First-principles data

Calculations on HfNb$_2$Ge (space group Cmcm) with PET-OMat-S (machine-learned potential) (remark: without LO-TO splitting) yield an ω$_{max}$(Γ) of 263 cm-1.
Calculations on a neutral Ti interstitial in Ti4P3 (space group I-43d) (28-atom cell) with v2-sregTM yield a near-Fermi-level density of states (DOS, window half-width ≈ 0.4 eV) of 0.655 states/eV per atom.
Calculations on neutral As on the Li site in K$_2$LiAs (space group Cmcm) (32-atom cell, μ$_i$ = μ$_i$(pure element)) with r2SCAN meta-GGA yield a formation energy E$_f$ of 0.6 eV.
Calculations on Ag$_3$GaAl$_2$(010) surface (space group Pmmn) (film thickness 13.1 Å) with HSE06 hybrid DFT yield a calculated E$_g$ of 0.0 eV.
With DFT (PBEsol), we obtain for a Fe dopant on a Sn site (next to 5 As and 1 S) in Sn$_4$As$_3$S (space group Cmmm) (substituted fraction x = 1/16) a near-Fermi-level density of states (DOS, window half-width ≈ 0.4 eV) of 0.409 states/eV per atom, a spin polarization ratio near the Fermi energy of -7.00 %, a total spin magnetic moment of the cell of 0.874 Bohr magnetons and a largest single-site spin moment (m$_{max}$) of 1.028 Bohr magnetons.
Calculations on LaZnAsN(11$\bar{2}$0) surface (space group R3m) (film thickness 7.9 Å) with AM05 yield a near-Fermi-level density of states (DOS, window half-width ≈ 0.2 eV) of 0.676 states/eV per atom.
With DFT (PBEsol), we obtain for a neutral native Mg interstitial in RbMgIrCl$_6$ (space group P312) (27-atom cell, μ$_i$ = μ$_i$(pure element)) a formation energy E$_f$ of -0.6 eV.
With HSE06 hybrid DFT, we obtain for CoCuAl$_3$ (space group R3m) a calculated E$_g$ of 0.0 eV.
With r2SCAN meta-GGA, we obtain for the (010) surface of TiVS3 (space group P21/m) (9.7 Å film) a mean distance to the closest neighbouring atom of 2.288 Å, a geometric slab thickness excluding atomic radii of 9.225 Å and a shortest nearest-neighbor distance of 2.173 Å.
With HSE06 hybrid DFT, we obtain for Y$_5$Bi$_4$S(001) surface (space group I4/m) (film thickness 9.2 Å) an E$_{vac}$ − E$_F$ of 3.4 eV.
With AM05, we obtain for Cs$_2$AgFeCl$_6$ double perovskite(110) surface (film thickness 7.1 Å) (remark: not the ground state; doubtful: it includes the strain energy of another functional's geometry) a specific surface energy of 0.2 J m⁻².
Calculations on Cs$_2$AgRhF$_6$ (space group Fm$\bar{3}$m) with DFT (PBEsol) yield a Voigt–Reuss–Hill shear modulus of 16.35 GPa, a Hill-averaged Young's modulus of 44.41 GPa, an elastic tensor component C$_{11}$ of 74.13 GPa, an elastic tensor component C$_{12}$ of 41.07 GPa and an elastic tensor component C$_{44}$ of 16.23 GPa.
With r2SCAN meta-GGA, we obtain for BaCaIrGa(11$\bar{2}$0) surface (space group R3m) (film thickness 8.6 Å) a near-Fermi-level density of states (DOS, window half-width ≈ 0.2 eV) of 0.606 states/eV per atom.
With r2SCAN meta-GGA, we obtain for Au substituting for Mg in Mg2Cu3P (space group P63/mmc) (1 in 12) a lattice parameter a of 4.983 Å, a lattice parameter c of 7.713 Å, an average distance from the dopant site to its 16 nearest neighbors of 2.904 Å and an atomic volume change ΔΩ/Ω$_0$ of -0.032 %.
With DFT-LDA, we obtain for a neutral In vacancy (next to 1 As and 3 Sb) in In$_4$NAs$_2$Sb (space group R3m) (32-atom cell, μ$_i$ = μ$_i$(pure element)) (remark: doubtful: it includes the strain energy of another functional's geometry) a formation energy E$_f$ of 1.6 eV.
Calculations on Sc$_5$CN$_4$ (space group I4/m) with DFT (PBEsol) yield an elastic tensor component C$_{33}$ of 392.5 GPa, an elastic tensor component C$_{44}$ of 140.0 GPa, a polycrystalline Poisson's ratio ν (Hill average) of 0.219, a polycrystalline longitudinal sound velocity of 9.516 km/s, a transverse elastic wave velocity in the polycrystal of 5.707 km/s and a Debye temperature Θ$_D$ from the average sound velocity of 835.6 K.
Calculations on InGa3PSb3 (space group R3m) with r2SCAN meta-GGA yield a lattice parameter a of 8.572 Å and a lattice parameter c of 10.55 Å.
With mBJ, we obtain for Al$_7$N$_2$As$_5$ (space group Cm) a calculated widest DOS gap near the Fermi level E$_F$ of 0.459 eV and a calculated E$_{LUMO}$ − E$_{HOMO}$ of 0.459 eV.
With MS0, we obtain for ordered In$_{0.8}$Ga$_{0.2}$As(100) surface (space group I$\bar{4}$) (film thickness 9.5 Å) a calculated E$_g$ (direct) of 1.010 eV. Measurements on In0.8Ga0.2As (alloy, zinc blende, F-43m) find a band gap of 0.52 eV (film, 300 K, photoluminescence).
With r2SCAN meta-GGA, we obtain for MoRu$_2$Si(110) surface (space group P4/mmm) (film thickness 8.1 Å) a near-Fermi-level density of states (DOS, window half-width ≈ 0.2 eV) of 0.697 states/eV per atom.
With optB88-vdW, we obtain for a Mg dopant on a Ni site in ZrNi$_2$Si$_2$ (space group I4/mmm) (substituted fraction x = 1/10) a near-Fermi-level density of states (DOS, window half-width ≈ 0.4 eV) of 0.499 states/eV per atom.
With r2SCAN meta-GGA, we obtain for a P dopant on a Se site (site 2 of 3) in SrSn$_4$Se$_5$ (space group C2/m) (substituted fraction x = 1/15) a lattice parameter a of 7.399 Å, a unit-cell parameter b of 21.68 Å, a lattice parameter c of 4.254 Å, an average distance from the dopant site to its 6 nearest neighbors of 2.900 Å and an atomic volume change ΔΩ/Ω$_0$ of -1.095 %.
With rVV10, we obtain for an Y dopant on a Sn site in 4H-SnS$_2$ (space group P6$_3$mc) (substituted fraction x = 1/8) an energy of substitution of -2.7 eV.
Calculations on GdFe$_2$B$_2$(101) surface (space group I4/mmm) (film thickness 13.4 Å) with SevenNet-0 (machine-learned potential) yield a specific surface energy of 1.8 J m⁻².
With HSE06 hybrid DFT, we obtain for BaCuBi(100) surface (space group I4$_1$md) (film thickness 9.4 Å) (remark: doubtful: it includes the strain energy of another functional's geometry) a specific surface energy of 0.7 J m⁻².
With r2SCAN meta-GGA, we obtain for a (110) surface slab of SrCaPtAu (t ≈ 8 Å, outermost Au atoms replaced with Pd) (remark: doubtful: the k-mesh, or the interpolation on it, may be too coarse) an E$_{vac}$ − E$_F$ of 2.9 eV.
Calculations on a neutral Fe vacancy (site 1 of 3) in Fe3Co (space group P4/nmm) (32-atom cell) with r2SCAN meta-GGA yield an avg. 1NN radial relaxation around the defect (+ outward, − inward) of -0.088 Å and a maximum host-atom displacement of 0.093 Å.
Calculations on BaSrMn$_2$O$_5$ (space group P4/mmm) with HSE06 hybrid DFT (remark: not the ground state) yield a near-Fermi-level density of states (DOS, window half-width ≈ 0.4 eV) of 0.072 states/eV per atom, a spin polarization ratio near the Fermi energy of 100 % and a largest single-site spin moment (m$_{max}$) of 3.470 Bohr magnetons.
Calculations on FeAsO4 (space group C2) with DD-RSH-CAM yield a calculated widest DOS gap near the Fermi level E$_F$ of 7.688 eV, a calculated E$_{LUMO}$ − E$_{HOMO}$ of 7.688 eV and a largest single-site spin moment (m$_{max}$) of 4.281 Bohr magnetons. Experimentally, FeAsO4 (P21/c) has an ordered moment of 4.01 μB (for Fe, 4.2 K, time-of-flight neutron powder diffraction).
With PET-MAD-S 1.6 (machine-learned potential), we obtain for YHf$_4$Ru$_5$(110) surface (space group P4/mmm) (film thickness 9.1 Å) a specific surface energy of 2.4 J m⁻².
With DFT (PBEsol), we obtain for Al$_6$AsSb$_5$ (space group C2) (remark: without LO-TO splitting) an ω$_{max}$(Γ) of 343 cm-1.
With HSE06 hybrid DFT, we obtain for Mg$_8$FePt$_{11}$Pd$_8$ (space group Cm) a near-Fermi-level density of states (DOS, window half-width ≈ 0.4 eV) of 0.357 states/eV per atom, a spin polarization ratio near the Fermi energy of -6.47 % and a largest single-site spin moment (m$_{max}$) of 3.593 Bohr magnetons.